Formula & Symmetry & Case & observed & Method & Remark & Result \\
\hline
magnesium tantalate & #38 & - & MgTa2O6 (P42/mnm): band gap 4.28 eV (absorption edge in optical transmission) & PBEsol & - & calculated energy band gap 3.68 eV \\
BiGaSb2S6 & R3m & - & - & rVV10 & doubtful & electron band mass 0.23 m_e \\
Sc2TiInN & P4/mmm & - & - & PBEsol & - & cell volume per atom 16.2 Å3/atom \\
CeFeGe$_3$ & #107 & - & - & HSE06 & - & density of states within about 0.2 eV of the Fermi energy 0.353 states/eV per atom \\
Rb$_2$Zn$_2$PAs & #187 & - & - & r2SCAN & - & ΔH$_f$ -0.56 eV per atom \\
Hg$_4$SnSe$_5$ & #139 & - & - & r2SCAN & - & density of states within about 0.2 eV of the Fermi energy 0.250 states/eV per atom \\
PdAuCuIn & #2 & - & - & HSE06 & - & density of states within about 0.4 eV of the Fermi energy 0.273 states/eV per atom \\
rhombohedral YAuF6 & R-3, No. 148 & - & - & PBEsol & - & ΔH$_f$ -2.37 eV per atom \\
Ga$_4$AlSb$_5$ & #82 & - & - & mTASK & - & orientationally averaged effective hole mass (harmonic average) 0.113 m_e \\
Ga$_3$Al$_2$P$_3$Sb$_2$ & #44 & -3% biaxial strain in the (001) plane, other dimensions held & - & r²SCAN+D3(BJ) & - & strain energy per atom 23.90 meV/atom; average in-plane stress (tensile positive) -5.891 GPa \\
Mg6GeO8 & Fm-3m & -4.5% biaxial strain in the (001) plane & - & r²SCAN0 & - & calculated E$_g$ (direct) 7.692 eV \\
Zr2SiAsTe2 & P-4m2 & +2.25% biaxial strain in the (001) plane, other dimensions held & - & rVV10 & - & softest optical mode frequency at q = 0 (negative if unstable) 60.35 cm^-1 \\